Calculated properties

r2SCAN predicts that Ag2ZnSnS4 (space group I-4) has a modulus of rigidity (G) of 17 GPa and a Young's modulus of elasticity of 47 GPa.

G₀W₀@r2SCAN gives wurtzite SiC a calculated minimum direct band gap (G0W0+SOC) of 5.41 eV and a calculated Eg,dir − Eg (G0W0+SOC) of 1.89 eV.

optB86b-vdW predicts that TiF₄ (space group #139) has an enthalpy of formation of -3.42 eV atom⁻¹. Experiment gives TiF4 (Pnma) a formation enthalpy of -1649 kJ/mol, or -3.418 eV/atom (298 K, fluorine bomb calorimetry).

r2SCAN predicts that 4H-Si (space group #194) has an atomic volume of 20.1 Å3/atom. Experiment gives Si (Fd-3m) a volume of 20.02 Å³/atom (300 K, diffraction).

vdW-DF-cx predicts that Ge2Se3 (space group P-3m1) has an atomic volume of 21.7 Å3/atom.

HSE06+D3 gives CrS₂ (space group #194) (spin polarisation off) a calculated minimum vertical gap between the valence and conduction bands of 1.48 eV and a crystal density of 4.33 g/cc.

r2SCAN gives the (101) surface plane of TiSi₅O₁₂ (space group #5) a VBM depth below vacuum of 8.19 eV.

r2SCAN gives Y2ON (space group I41/amd) a modulus of rigidity (G) of 115 GPa and a Young's modulus of elasticity of 281 GPa.

r2SCAN predicts that TaWN (space group #129) has a crystal density of 16.88 g/cc, a signed distance to the hull of all other phases (positive above) of 78 meV atom⁻¹, a cohesive energy of 7.73 eV atom⁻¹ and a DOS(EF) of 0.22 per eV per atom.

r2SCAN+rVV10 predicts that LiGaGe₂N₄ (space group #121) has a bulk modulus of 175 GPa.

HSEsol predicts that MgGa₂SiAs₄ (space group #121) has an optical dielectric constant of 9.86, a lowest zone-centre optical mode frequency of 80 cm-1 and a highest phonon frequency at Γ with the non-analytical term correction of 413 cm-1.

r2SCAN predicts that KGa2F6 (space group F-43m) has a crystal density of 3.78 g/cc, a signed distance to the hull of all other phases (positive above) of 203 meV atom⁻¹, a cohesive energy of 3.99 eV atom⁻¹ and a DOS(EF) of 0.16 per eV per atom.

LDA predicts that YTc₄Si₂ (space group #65) has a spin-fluctuation repulsion μs of 0.16.

r2SCAN+rVV10 predicts that CaZnSnP2 (space group P63mc) has a net magnetic moment μ of 0.00 μB per atom.

r2SCAN gives GaAl₅ (space group #194) a bulk modulus of 87 GPa.

r2SCAN gives WMo3Re4 (space group Pm) a crystal density of 16.47 g/cc, a signed distance to the hull of all other phases (positive above) of 42 meV atom⁻¹, a cohesive energy of 6.86 eV atom⁻¹ and a DOS(EF) of 0.85 per eV per atom.

r2SCAN gives Os3PtCu (space group P-3m1) (remark: with spin-orbit coupling) a signed distance to the hull of all other phases (positive above) of 43 meV atom⁻¹.

ensemble Monte Carlo (on r2SCAN's valleys corrected by HSE06) gives anti-La2O3-type Mg₃N₂ (bands: hse06, direction: fastest, kelvin: 600, field: 100, length: 50) an electron ⟨v⟩ over the first 50 nm travelled at F = 100 kV/cm and T = 600 K of 0.98 10⁷ cm/s and a longitudinal electron mobility (∥ E, Monte Carlo, 600 K) of 120 cm² V⁻¹ s⁻¹.

Boltzmann equation in r2SCAN gives Y₅Ru₂O₁₂ (space group #12) (remark: without scattering by spins) a κL,max/κL,min at 300 K (r2SCAN, BTE) of 1.66, a lattice thermal conductivity along the least conductive direction at 300 K (BTE, r2SCAN) of 8.17 W m⁻¹ K⁻¹ and a r2SCAN BTE lattice thermal conductivity at 300 K, averaged over x, y and z of 10.48 W m⁻¹ K⁻¹.

r2SCAN gives cubic CrN a net magnetic moment μ of 0.00 μB per atom.

HSE06+D3 gives BaAg₂Te₂ (space group #62) a calculated minimum vertical gap between the valence and conduction bands of 1.57 eV, a calculated Eg^SOC of 1.37 eV, a crystal density of 7.14 g/cc and a signed distance to the hull of all other phases (positive above) of -21 meV atom⁻¹.

Boltzmann equation in PET-MAD, on a structure that the potential relaxed and DFT didn't predicts that BaFe₃PtSb₁₂ (space group #148) (temperature: 300, grain: 50) has a mean lattice thermal conductivity κL at 300 K (BTE, machine learning potential) of 7.42 W m⁻¹ K⁻¹, a highest principal lattice thermal conductivity at 300 K from the Peierls–Boltzmann equation with a machine-learned force field of 7.48 W m⁻¹ K⁻¹, a lowest principal lattice thermal conductivity (LTC) at 300 K from a phonon BTE calculation with a machine learning potential (MLP) of 7.39 W m⁻¹ K⁻¹, a max/min LTC anisotropy at 300 K (MLIP-BTE) of 1.01, an orientation-averaged phonon thermal conductivity at 300 K excluding phonon-isotope scattering (BTE with MLIP force constants) of 7.46 W m⁻¹ K⁻¹ and an average phonon broadening relative to mode frequency at 300 K from the BTE with a machine-learning force field of 0.69 %.

PBEsol predicts that W₂Mo₂C₃ (space group #194) has a bulk modulus of 349 GPa.

r2SCAN predicts that Nb3Tc4Al2 (space group I4/mmm) has a net magnetic moment μ of 0.00 μB per atom.

PBEsol predicts that Sn₄WO₁₁ (space group #2) has a modulus of rigidity (G) of 79 GPa and a Young's modulus of elasticity of 202 GPa.

r2SCAN predicts that Y₂S₃ (space group #12) (temperature: 300) has a maximum directional lattice thermal conductivity at 300 K from the Boltzmann transport equation with r2SCAN of 6.88 W m⁻¹ K⁻¹, a direction-averaged phonon thermal conductivity of the isotopically pure crystal at 300 K from the Boltzmann transport equation with r2SCAN of 4.25 W m⁻¹ K⁻¹, a proportion of heat-carrying phonon scattering due to four-phonon interactions in an r2SCAN BTE calculation at 300 K of 6.6 %, a mean free path above which phonons carry half of the heat at 300 K (Boltzmann transport, r²SCAN) of 46.4 nm, a lattice thermal conductivity κa at 300 K from r2SCAN BTE calculations of 2.96 W m⁻¹ K⁻¹ and a lattice thermal conductivity along the b axis at 300 K (BTE, r2SCAN) of 6.88 W m⁻¹ K⁻¹.

r2SCAN gives Si₃Te₂O₁₂ (space group #148) a modulus of rigidity (G) of 54 GPa and a Young's modulus of elasticity of 130 GPa.

r2SCAN+rVV10 predicts that Cs2PtC18H18Br6 (space group P-3m1) has a crystal density of 3.57 g/cc and a cohesive energy of 4.72 eV atom⁻¹.

r2SCAN+rVV10 gives Rb₂NaIn₃Te₆ (space group #69) a net magnetic moment μ of 0.00 μB per atom.

r2SCAN+rVV10 gives Pr₂O₂S (space group #194) an atomic volume of 19.2 Å3/atom.

r2SCAN gives Sc₃FeC₄ (space group #71) a crystal density of 4.41 g/cc, a signed distance to the hull of all other phases (positive above) of -16 meV atom⁻¹, a cohesive energy of 6.40 eV atom⁻¹ and a DOS(EF) of 0.37 per eV per atom.

r2SCAN predicts that Ba₅AgP₃ (space group #193) has a net magnetic moment μ of 0.00 μB per atom.